crystal	symmetry	case	functional	remark	result	measured
magnesium manganese selenide (Mg$_{25}$Mn$_{2}$Se$_{27}$)	R3m, No. 160	far pair	HLE16	-	theoretical widest gap in the density of states around E$_{F}$ 3.339 eV; theoretical HOMO-LUMO energy gap ΔE$_{HL}$ 3.339 eV	-
c-zirconium(IV) nitride	-	Rh on the Zr site, 8.33% Rh	HSE06	-	theoretical widest gap in the density of states around E$_{F}$ 1.365 eV; theoretical HOMO-LUMO energy gap ΔE$_{HL}$ 0.000 eV	undoped Zr3N4 (cubic (c-Zr3N4), I-43d): band gap = 1.6 eV
ordered AlAs$_{0.6}$Sb$_{0.4}$	R3m, No. 160	-	DD-PBE0	-	theoretical widest gap in the density of states around E$_{F}$ 1.265 eV; theoretical HOMO-LUMO energy gap ΔE$_{HL}$ 1.265 eV	-
Hf1 Se1 Te1	I$\bar{4}$m2, No. 119	-	HSE06	-	theoretical widest gap in the density of states around E$_{F}$ 0.293 eV; theoretical HOMO-LUMO energy gap ΔE$_{HL}$ 0.293 eV	-
ordered SnS$_{1.5}$Te$_{0.5}$	-	nanosheet	HISS	-	theoretical widest gap in the density of states around E$_{F}$ 1.472 eV; theoretical HOMO-LUMO energy gap ΔE$_{HL}$ 1.472 eV	-
TlBC4N4	C2/c	neutral Ar interstitial, 40-atom cell	HSE06	-	theoretical widest gap in the density of states around E$_{F}$ 6.473 eV; theoretical HOMO-LUMO energy gap ΔE$_{HL}$ 6.473 eV	-
indium gallium aluminum antimonide (In$_{2}$GaAl$_{3}$Sb$_{6}$)	P1, No. 1	neutral Ga on the In site (site 2 of 2), 36-atom cell	HSEsol	-	theoretical widest gap in the density of states around E$_{F}$ 1.100 eV; theoretical HOMO-LUMO energy gap ΔE$_{HL}$ 1.100 eV	-
Be2Sn2PAs3	C2	Si substituting for P, 1 in 6	LDA	-	theoretical widest gap in the density of states around E$_{F}$ 0.595 eV; theoretical HOMO-LUMO energy gap ΔE$_{HL}$ 0.000 eV	-
cation-ordered rock salt lithium orthoniobate	-	Cd on the Li site, 1 in 12	HISS	-	theoretical widest gap in the density of states around E$_{F}$ 3.093 eV; theoretical HOMO-LUMO energy gap ΔE$_{HL}$ 2.371 eV; cell spin magnetic moment 1 μ_B; largest single-site spin moment (m$_{max}$) 0.503 μ_B	-
digallium pentatelluride (Ga$_{2}$Te$_{5}$)	C2/m, No. 12	neutral Te-site vacancy (4-fold site), 35-atom cell	HSE06+D3(BJ)	-	theoretical widest gap in the density of states around E$_{F}$ 0.580 eV; theoretical HOMO-LUMO energy gap ΔE$_{HL}$ 0.000 eV	Ga2Te5 (I4/m): smallest direct gap = 1.36 eV (film, optical absorption corrected for scattering)
magnesium cadmium mercury telluride (MgCd$_{2}$Hg$_{4}$Te$_{7}$)	P1, No. 1	In on the Cd site (site 2 of 2), 1 in 4	HSE06	-	theoretical widest gap in the density of states around E$_{F}$ 0.540 eV; theoretical HOMO-LUMO energy gap ΔE$_{HL}$ 0.000 eV	-
Pb3CdSnTe5	Cm	Bi substituting for Pb (site 2 of 3), 1 in 9	HSE06	-	theoretical widest gap in the density of states around E$_{F}$ 0.598 eV; theoretical HOMO-LUMO energy gap ΔE$_{HL}$ 0.000 eV	-
As1 Cd1 Ge1 P1	Cc, No. 9	Si on the P site, 1 in 8	r2SCAN+D3(BJ)-ATM	-	theoretical widest gap in the density of states around E$_{F}$ 0.564 eV; theoretical HOMO-LUMO energy gap ΔE$_{HL}$ 0.000 eV	-
15R-zinc(II) sulfide	R3m, No. 160	-	LDA+U	-	theoretical widest gap in the density of states around E$_{F}$ 2.428 eV; theoretical HOMO-LUMO energy gap ΔE$_{HL}$ 2.428 eV	ZnS (phase not stated): band gap = 3.66 eV (300 K, direct)
zinc blende cadmium(II) sulfide	-	Pt on the Cd site, 1 in 16	PBEsol	doubtful	theoretical widest gap in the density of states around E$_{F}$ 0.255 eV	undoped CdS (zincblende, F-43m): band gap = 2.53 eV (0 K, direct)
Cd7 S6 Se1	R3m, No. 160	-	r2SCANh	-	theoretical widest gap in the density of states around E$_{F}$ 1.755 eV; theoretical HOMO-LUMO energy gap ΔE$_{HL}$ 1.755 eV	-